Computed values

DFT-PBEsol run on barium calcium tungsten oxide BaCaW₂O₈ (space group I4̄, no. 82) finished: transverse speed of sound in a polycrystal = 2.034 km/s, elastic Debye temperature = 277.5 K
B1WC run on barium lanthanum ruthenium oxide Ba₂LaRuO₆ (space group R3̄, no. 148), under uniaxial strain of +2% in the [0001] direction (remark: not the ground state) finished: magnetic moment = 0.30 μB per atom
LDA (VWN) run on Cu3P (space group P6322) finished: density of states within about 0.2 eV of the Fermi level = 0.374 states/eV per atom
DFT-r2SCAN run on Ga₃AlAs₃Sb (space group R3m, no. 160), sheared by +3.6% between the [0001] and [11̄00] axes finished: mean distance to the nearest neighbour = 2.472 Å, shortest distance from Sb to its first shell of neighbours = 2.558 Å, longest distance from Sb to its first shell of neighbours = 2.666 Å
DFT-HSE06 run on MgHfCu4Zn2 (space group P4/mmm) (remark: doubtful: it includes the strain energy of another functional's geometry) finished: formation energy = -0.11 eV per atom
DFT-PBEsol run on cubic Mn₂RuSn (space group F4̄3m, no. 216), under biaxial strain of -1% in the (111) plane (remark: doubtful) finished: magnetic moment = 0.50 μB per atom
DFT-r2SCAN run on Ru₆GeSi₂ (space group P6̄2m, no. 189) finished: density of states within about 0.2 eV of the Fermi level = 0.790 states/eV per atom
DFT-HSE06 run on yttrium iridium silicide Y₂IrSi (space group Amm2, no. 38), under uniaxial strain of +2% in the [001] direction finished: density of states within about 0.2 eV of the Fermi level = 0.463 states/eV per atom, mean Fermi velocity = 3.857 10⁵ m/s, energy relative to the unstrained cell = 2.219 meV/atom, uniaxial stress, positive in tension = 1.611 GPa
DFT-PBEsol run on RuGaGe (space group F-43m) finished: bulk modulus = 141 GPa
PET-MAD-S 1.6 (machine-learned potential) run on Ba₃S₂Se (space group P3̄m1, no. 164) finished: bulk modulus = 43 GPa
DFT-PBEsol run on silver zinc vanadium oxide AgZnVO₄ (space group I4̄, no. 82) finished: lattice constant a = 5.056 Å, lattice constant c = 8.185 Å, density = 4.575 g/cm³, mean distance to the nearest neighbour = 1.834 Å, mean distance from O to its 2 nearest neighbours = 1.826 Å
DFT-PBEsol run on PbBiO₂F (space group P2₁/m, no. 11) finished: bulk modulus = 54 GPa
DFT-r2SCAN run on intermetallic Pd₃Au (space group Cmmm, no. 65) finished: electron-phonon coupling constant λ = 0.302, electrons' mean free path at 300 K = 9.542 nm
PET-MAD-S 1.6 (machine-learned potential) run on intermetallic RuAgZn₂ (space group Fm3̄m, no. 225) finished: shear modulus (Hill average) = 52.25 GPa, Young's modulus (Hill average) = 139.8 GPa, elastic constant C11 = 177.7 GPa, elastic constant C12 = 126.6 GPa, elastic constant C44 = 84.05 GPa, Poisson's ratio (Hill average) = 0.338
DFT-PBEsol run on intermetallic SrMn₂Bi₂ (space group I4/mmm, no. 139), under 0.5 GPa finished: density of states within about 0.2 eV of the Fermi level = 0.185 states/eV per atom, largest spin moment on one atom = 3.745 μB
DFT-PBEsol run on intermetallic TiCu₂ (space group Fd3̄m, no. 227) finished: formation energy = -0.03 eV per atom
mBEEF run on Li₂YO₆I (space group R3̄, no. 148) finished: formation energy = -2.07 eV per atom
DFT-PBEsol run on platinum aluminum silicide PtAlSi (space group F4̄3m, no. 216) finished: density of states within about 0.2 eV of the Fermi level = 0.328 states/eV per atom, mean Fermi velocity = 9.283 10⁵ m/s, shear modulus (Hill average) = 39.82 GPa, Young's modulus (Hill average) = 110.3 GPa, elastic constant C11 = 193.4 GPa, elastic constant C12 = 142.2 GPa
optB86b-vdW run on rock-salt HfN (space group Fm-3m) finished: volume = 11.5 Å³ per atom; vs experimental value: volume = 11.53 Å³/atom (diffraction)
r²SCAN+D3(BJ) run on YHBrI (space group P6₃mc, no. 186), under uniaxial strain of -2% in the [0001] direction finished: theoretical smallest direct gap = 3.700 eV
DFT-PBEsol run on intermetallic NbPt₂Cu (space group Pmmm, no. 47) finished: transverse speed of sound in a polycrystal = 2.538 km/s, elastic Debye temperature = 345.9 K
WC run on CrB-type NbB (space group Cmcm, no. 63) finished: density of states within about 0.2 eV of the Fermi level = 0.245 states/eV per atom, mean Fermi velocity = 5.846 10⁵ m/s
r²SCAN+D3(BJ)+SOC run on NbSn3S2Se6 (space group P3m1) finished: density of states within about 0.4 eV of the Fermi level = 0.399 states/eV per atom
DFT-PBEsol run on cesium silver thallium chloride CsAg₂TlCl₄ (space group P2/m, no. 10) finished: volume = 26.4 Å³ per atom